Simulation summary

Within vdW-DF-cx, PdGa2F5 [P4/mmm] (remark: doubtful: it includes the strain energy of another functional's geometry) is found to have an E_form of -1.5 eV/atom.

HfZrAg8 [C2/m] was studied in PET-MAD-S 1.6 (machine-learned potential), where its wavenumber of the lowest-lying optical phonon at the Brillouin zone centre (negative if imaginary) equals 61.48 cm⁻¹.

Within PBEsol+D3(BJ), GaAl2P3 [P3m1] (+1.6% uniaxial deformation along [0001]) is found to have a strain energy per atom of 2.355 meV/atom and a longitudinal stress in uniaxial tension (+) or compression (−) of 2.406 GPa.

CaPb3 [Pm-3m] ((001) biaxial strain, ε = -3%) was studied in PET-OMat-S (machine-learned potential), where its mean atomic volume equals 30 Å³/atom. Measurements on unstrained CaPb3 (Pm-3m) find a volume of 29.25 Å³/atom (diffraction).

Within DFT-PBEsol, ZrTiGe2O8 [I-4] (+1.2% biaxial strain in the (001) plane) (remark: doubtful) is found to have a directionally averaged hole effective mass (harmonic mean) of 1.011 m0.

AsPO4 [I41/a] (external pressure of 6 GPa) was studied in DFT-HSE06, where its theoretical band gap equals 4.6 eV.

Within DFT-PBEsol, Ti4Pd2Si3Ge [Amm2] is found to have an E_form of -0.8 eV/atom.

Within MACE-MPA-0 (machine-learned potential), Zn2GeVAs4 [I-42m] (remark: not the ground state) is found to have a C44 of 21.54 GPa, a ν (Hill average) of 0.352, a vL (polycrystal) of 4.137 km s⁻¹, a polycrystalline transverse sound velocity of 1.976 km s⁻¹ and a Debye temperature derived from elastic moduli of 231.6 K.

Within DFT-r2SCAN, Mg2Cd2S2TeSe [Pm] is found to have an optical absorption threshold at 10 per micron of 3.507 eV, a R(589 nm) of 18.62 %, a refractive index n (λ = 589 nm) of 2.517, a 589 nm extinction coefficient of 0.056, a refractive index n (λ = 193 nm) of 2.144 and a 193 nm extinction coefficient of 1.675.

CaTa7O9 [P4/mmm] (at the lattice parameters of BaTa7O9) was studied in DFT (LDA), where its average DOS within approximately ±0.4 eV of the Fermi level equals 0.241 states/eV per atom.

SnPb4Se4Te [R3m] was studied in DFT (LDA), where its theoretical lowest direct bandgap equals 0.248 eV. When SnPb4Se4Te (alloy, Fm-3m) is measured, the band gap is 0.14 eV (300 K, handbook value).

TiCr2AlC2 [P63/mmc] was studied in MACE-MPA-0 (machine-learned potential) (remark: without LO-TO splitting), where its top zone-centre optical mode equals 603 cm⁻¹.

La4CuAg2In [R-3m] was studied in DFT-HSE06, where its average DOS within approximately ±0.2 eV of the Fermi level equals 0.589 states/eV per atom.

Within PET-OMAD-S (machine-learned potential), Ga3AlBN5 [R3m] (remark: without LO-TO splitting) is found to have a top zone-centre optical mode of 1108 cm⁻¹.

Within DFT-r2SCAN, Y2GaAlN4 [C2/m] (-1% uniaxial deformation along [010]) is found to have a directionally averaged hole effective mass (harmonic mean) of 0.556 m0, a strain energy per atom of 0.594 meV/atom and a longitudinal stress in uniaxial tension (+) or compression (−) of -1.511 GPa.

MnCu2Ga [F-43m] was studied in PBEsol+DMFT, where its largest screened d-shell local moment in the paramagnetic phase equals 3.167 μB and its maximum instantaneous local moment of a d shell equals 3.377 μB.